cubic AlBe4Fe (space group F-43m, No. 216) / LDA / volume 8.5 Å³/atom
β-V2O5 (space group P21/m) / r2SCAN+U / volume 11.6 Å³/atom; vs expt.: V2O5 (Pmmn): volume 12.65 Å³/atom (diffraction)
orthorhombic Cu4O8RaSr (space group Cmmm, No. 65) / HSE06 / volume 15.3 Å³/atom
tetragonal Cu2In3Sn (space group P-4m2, No. 115) / r2SCAN / volume 21.1 Å³/atom
monoclinic NaNb2RbSe4 (space group P2_1/m, No. 11) / r2SCAN+rVV10 / volume 22.3 Å³/atom
rhombohedral AsBr2Hf4N4 (space group R3m, No. 160) / r2SCAN+D4 / volume 16.9 Å³/atom
tetragonal Al22CdSb24Si (space group P-42m, No. 111) / r2SCAN+rVV10 / volume 29.3 Å³/atom
orthorhombic Al2As4HgSi (space group Pmn2_1, No. 31) / HSE06 / volume 23.4 Å³/atom
orthorhombic O10Ti2V3 (space group Pmn2_1, No. 31) / r2SCAN+U / volume 10.1 Å³/atom
CsSi8H (space group P21/m) / HSEsol / volume 20.9 Å³/atom
monoclinic AsCd4P3Sb4 (space group C2, No. 5) / r2SCAN / volume 29.7 Å³/atom
cubic MoNZr5 (space group Fd-3m, No. 227) / PBEsol / volume 18.0 Å³/atom
orthorhombic Ge5Si (space group C222_1, No. 20) / r2SCANh / volume 20.3 Å³/atom
ScHf2NbMo2C6 (space group R-3m) / r2SCAN / volume 11.4 Å³/atom
orthorhombic Pa3Rh3Sb4 (space group Imm2, No. 44) / r2SCAN / volume 23.5 Å³/atom
orthorhombic AlCu3Te4 (space group Pmn2_1, No. 31) / r2SCAN / volume 26.1 Å³/atom
Zr3Ru2CuIn3 (space group P-62m) / r2SCAN / volume 18.6 Å³/atom
cubic Ag3Mn (space group Pm-3m, No. 221) / r2SCAN / volume 17.1 Å³/atom
tetragonal GeTe3 (space group P4/mmm, No. 123) / r2SCAN+rVV10 / volume 29.5 Å³/atom
tetragonal AsCd8I4P2Sb (space group P-4, No. 81) / r2SCAN+rVV10 / volume 33.4 Å³/atom
Li2AlBTe4 (space group I-4) / B3LYP / volume 27.7 Å³/atom
monoclinic Al6Ba3O16Si2 (space group C2, No. 5) / r2SCAN / volume 15.0 Å³/atom
hexagonal NaO2Ta (space group P6_3/mmc, No. 194) / r2SCAN / volume 10.9 Å³/atom
tetragonal LaN2Sc (space group P4/nmm, No. 129), no spin / r2SCAN / volume 15.6 Å³/atom